RbKCl2 in P4/mmm, +0.5% uniaxial strain along [100] | r2SCAN meta-GGA | V/N 33.9 Å3/atom
Ni-Fe compound NiFe in Fmmm, orthorhombic, -1% uniaxial strain along [100] | DFT (PBEsol) | lattice constant a 4.869 Å | lattice constant b 7.086 Å | lattice constant c 9.983 Å | density 8.835 g cm⁻³ | mean NN distance 2.435 Å | min. Fe–1NN distance 2.434 Å [observed: unstrained NiFe (tetrataenite, P4/mmm): density 8.275 g/cm³ (calculated from cell)]
YbHfWO6 in P4mm | PET-OMat-S (machine-learned potential) (remark: without LO-TO splitting) | maximum zone-center phonon frequency (no LO-TO splitting) 890 1/cm
cadmium zinc sulfide CdZnS₂ in P3m1, trigonal | DFT (PBEsol) | V/N 22.0 Å3/atom
D023 hafnium trialuminide, +3% biaxial strain in the (110) plane, other dimensions held | PET-OMat-S (machine-learned potential) | E(ε) − E(0) 22.34 meV/atom | mean in-plane normal stress in the tension-positive convention 6.535 GPa
Mn₂OSe in R3̄m, rhombohedral | DFT (PBE) | highest spin moment of any atom 3.955 μB
delta-tungsten mononitride, +1.6% biaxial strain in the (0001) plane | PBE+SOC | average DOS within approximately ±0.2 eV of the Fermi level 0.536 states/eV per atom | ⟨vF⟩ 6.383 10⁵ m/s
Pd2InAl3 in Fmm2, +2% biaxial strain in the (100) plane | DFT (PBEsol) | V/N 17.3 Å3/atom
spinel ZnCr2S4 in Fd-3m | DFT (PBE) | V/N 18.0 Å3/atom [observed: volume 17.78 Å³/atom (diffraction)]
Bi₃SbTe₆ in Pm, monoclinic, -1.2% uniaxial strain along [100] | rev-vdW-DF2 | V/N 34.2 Å3/atom
manganese aluminum tin carbide Mn₆AlSnC₂ in P4/mmm, tetragonal | DFT-LDA | net magnetization 0.66 μB per atom
strontium lead niobium oxide SrPbNb₂O₆ in P4/mmm, tetragonal, -2% uniaxial strain along [001] | DFT (PBE) | lattice constant a 4.087 Å | lattice constant c 8.004 Å | density 7.161 g cm⁻³ | mean NN distance 2.187 Å | min. O–1NN distance 1.986 Å | maximum first-shell O–neighbour separation r_max 2.044 Å